1. Bi2 O2 Se1 (I4/mmm, No. 139): DFT-r2SCAN formation energy -1.05 eV atom⁻¹ [expt.: formation enthalpy = -437.7 kJ/mol (298 K, temperature dependence of measured decomposition pressure)]